{"compound": "Li2SiF6", "space_group": "P-31m", "method": "HSE06 hybrid DFT", "remark": "doubtful", "hole mass (harmonic mean over directions) [m_e]": 4.026}
{"compound": "CaMnSn", "space_group": "P4/nmm, tetragonal", "method": "GGA-PBEsol", "remark": "not the ground state", "energy of formation [eV/atom]": -0.22}
{"compound": "K₆O₂S", "space_group": "P-31m, trigonal", "method": "SCAN", "volume [Å³/atom]": 30.4}
{"compound": "HgMgO₃Zn", "space_group": "P2/m, monoclinic", "system": "uniaxial strain ε = +1% along [001]", "method": "r2SCAN meta-GGA", "lattice constant a [Å]": 5.399, "lattice constant b [Å]": 3.118, "lattice constant c [Å]": 8.757, "density [g/cm³]": 7.877, "mean distance to the nearest neighbour [Å]": 2.047, "mean transverse strain [%]": -0.549}
{"compound": "LiMgRbS₂", "space_group": "I-4m2, tetragonal", "method": "TPSSh", "computed smallest direct gap [eV]": 4.394}
{"compound": "CdAsS2Br", "space_group": "C2/m", "method": "GGA-PBEsol", "mean electron mass [m_e]": 0.32}
{"compound": "Li₅PSe", "space_group": "P4/mmm, tetragonal", "method": "SCAN", "energy of formation [eV/atom]": -1.02}
{"compound": "GeSb2Se4", "space_group": "R-3m", "system": "at 1.5 GPa", "method": "r2SCAN+rVV10", "lowest optical phonon at the zone centre (negative if imaginary) [cm⁻¹]": 36.88}
{"compound": "C₄HfMoSi₂", "space_group": "P3m1, trigonal", "method": "HSE06 hybrid DFT", "remark": "without LO-TO splitting", "top optical phonon [cm-1]": 784}
{"compound": "NaScTe₂", "space_group": "R3m, rhombohedral", "system": "cell parameters taken from ScAgTe₂", "method": "HSE06 hybrid DFT", "mean distance to the nearest neighbour [Å]": 2.829, "mean distance from the Na site to its 5 nearest neighbours [Å]": 2.987}
{"compound": "LaScNi2Al4", "space_group": "Amm2", "method": "WC", "remark": "doubtful: it includes the strain energy of another functional's geometry", "energy of formation [eV/atom]": -0.57}
{"compound": "Ge₂SbScSe₅", "space_group": "Cm, monoclinic", "method": "r2SCAN meta-GGA", "computed band gap [eV]": 0.76}
{"compound": "In₃Pd₂Pt", "space_group": "P-3m1, trigonal", "method": "HSE06 hybrid DFT", "volume [Å³/atom]": 17.5}
{"compound": "Ca₂FP", "space_group": "Pmmn, orthorhombic", "system": "ε_biax = +3% in the (001) plane", "method": "GW (G0W0@HSE06)", "computed smallest direct gap [eV]": 2.813}
{"compound": "La₃TlZn₂", "space_group": "P-3m1, trigonal", "method": "r2SCAN meta-GGA", "volume [Å³/atom]": 28.3}
{"compound": "Au2PtIn", "space_group": "I4/mmm", "method": "PET-MAD-S 1.6 (machine-learned potential)", "remark": "without LO-TO splitting", "top optical phonon [cm-1]": 145}
{"compound": "Ga2PAs", "space_group": "P3m1", "system": "-1% biaxial strain in the (0001) plane", "method": "r2SCAN meta-GGA", "strain normal to the (0001) plane [%]": 0.355}
{"compound": "ordered MgSe₀.₅S₀.₅", "space_group": "P-4m2, tetragonal", "system": "superlattice, 4/4 stacking", "method": "r2SCAN meta-GGA", "mean lattice thermal conductivity at 300 K [W/(m K)]": 14.39, "lattice thermal conductivity across the c axis at 300 K [W/(m K)]": 17.02, "lattice thermal conductivity along the c axis at 300 K [W/(m K)]": 9.122, "mean lattice thermal conductivity at 300 K with a single isotope of each element [W/(m K)]": 15.32}
{"compound": "VTiSiC3", "space_group": "P3m1", "system": "+3.6% shear strain between [11-20] and [1-100]", "method": "MS2", "density of states within about 0.2 eV of the Fermi level [states/eV per atom]": 0.346}
{"compound": "ordered Ge₀.₂₅Si₀.₇₅", "space_group": "P-4m2, tetragonal", "system": "uniaxial strain ε = +1.6% along [100]", "method": "DFT-LDA", "energy relative to the unstrained cell [meV/atom]": 2.418, "uniaxial stress, positive in tension [GPa]": 2.394}
{"compound": "delafossite CoO₂Pd", "system": "ε_biax = -1.6% in the (10-10) plane", "method": "GGA-PBEsol", "remark": "without LO-TO splitting", "top optical phonon [cm-1]": 723, "measured": "unstrained CoO2Pd (delafossite, R-3m): highest zone-centre phonon 730 cm⁻¹ (single crystal)"}
{"compound": "LaAgAl6", "space_group": "P4/mmm", "method": "PET-OMat-S (machine-learned potential)", "remark": "without LO-TO splitting", "top optical phonon [cm-1]": 404}
{"compound": "Ag₃Rb₃Sb₂", "space_group": "R-3m, rhombohedral", "method": "rev-vdW-DF2", "volume [Å³/atom]": 33.9}
{"compound": "InTi₃", "space_group": "I4/mmm, tetragonal", "system": "+2% strain along [001], no Poisson relaxation", "method": "v2-sregTM", "density of states within about 0.2 eV of the Fermi level [states/eV per atom]": 0.920, "mean Fermi velocity [10⁵ m/s]": 2.440}
{"compound": "ScAlN2", "space_group": "P4/mmm", "system": "at 6 GPa", "method": "HSE06 hybrid DFT", "lattice constant a [Å]": 3.019, "lattice constant c [Å]": 4.277, "density [g/cm³]": 4.257, "mean distance to the nearest neighbour [Å]": 2.135, "shortest distance from Sc to its first shell of neighbours [Å]": 2.135, "longest distance from Sc to its first shell of neighbours [Å]": 2.139}
{"compound": "AgC₈CuN₈Ni₂", "space_group": "Amm2, orthorhombic", "method": "rVV10", "remark": "doubtful", "highest zone-centre vibration of the computed cell [cm⁻¹]": 2232}
{"compound": "C₂GeTi₃ MAX phase", "system": "ε_biax = +1.6% in the (0001) plane", "method": "r2SCAN+SOC", "density of states within about 0.4 eV of the Fermi level [states/eV per atom]": 0.320, "energy relative to the unstrained cell [meV/atom]": 7.955, "mean in-plane stress, positive in tension [GPa]": 6.383}
{"compound": "MgNSY", "space_group": "P4/mmm, tetragonal", "method": "GGA-PBEsol", "remark": "doubtful: two programs disagree under PBEsol", "mean electronic relative permittivity": 8.725, "long-wavelength refractive index (mean over directions)": 2.954}
{"compound": "AgAu₃Zn₂", "space_group": "P4/mmm, tetragonal", "method": "GGA-PBEsol", "density of states within about 0.4 eV of the Fermi level [states/eV per atom]": 0.254}
{"compound": "CrNi4", "space_group": "I4/m", "method": "r2SCAN meta-GGA", "density of states within about 0.2 eV of the Fermi level [states/eV per atom]": 1.188}
{"compound": "O₄SbSc", "space_group": "Cmmm, orthorhombic", "system": "ε_biax = -2% in the (010) plane", "method": "r2SCAN0", "computed smallest direct gap [eV]": 4.995}
{"compound": "Cu₄HfZn", "space_group": "F-43m, cubic", "method": "LAK", "density of states within about 0.4 eV of the Fermi level [states/eV per atom]": 0.231}